Simulation summary

At the VASP (PBEsol with hybrid band edges) level, BAs, doped with 10^19.65 cm⁻³ Ge and 10^15.4 cm⁻³ N, grown at 900 °C with anion share 0 and 10^−1 bar of hydrogen, annealed at 700 °C shows a log10 of the hole concentration in cm⁻³ of 19.54, an acceptor ionization energy of 0.0531 eV, a compensating charge density (log10 of the value in cm⁻³) of 18.69, a log₁₀(solubility/cm⁻³) of 18.18 and a dopant chemical potential relative to saturation of 1.92 eV.
According to BEEF-vdW, ZrGe2 (Cmcm) has a ΔHf of -0.55 eV per atom.
At the r2SCAN level, HfIrSn (P-62m) shows a ΔHf of -0.75 eV per atom.
At the r2SCAN+rVV10 level, KNb(BO3)2 (R-3) shows a net magnetization of 0.00 μB per atom.
According to r2SCAN, the RbIr2Sb2 (001) surface (I4/mmm) (alternative slab cut) has a specific surface energy of 0.43 J m-2.
According to our DFT code (PBE), TiC/HfO2/SiO2 MOS structure (t_HfO2 = 2.1 nm, t_SiO2 = 0.5 nm) containing 3 oxygen-plane and 4 contact-plane vacancies plus 4 second-plane N has a Vth of -0.0525 V, a log10 of the gate leakage current density of -2.51 A/cm², a sheet carrier concentration in the channel of 13.7 10¹²/cm², an effective metal work function of 4.15 eV and a W_sep of 10.1 J m-2.
According to HSE (33% exact exchange) defect energies in mass action, GaAs–AlAs alloy (43% AlAs) doped with Mg to 10^18.2 cm⁻³ and grown at 800 °C at anion share 0.5 has a log10 of the hole concentration in cm⁻³ of 18.03 and a dopant chemical potential relative to saturation of -0.0885 eV.
At the r2SCAN level, half-Heusler yttrium platinum antimonide shows a V/N of 23.8 Å3/atom. As measured, it has a volume of 23.05 Å³/atom (diffraction).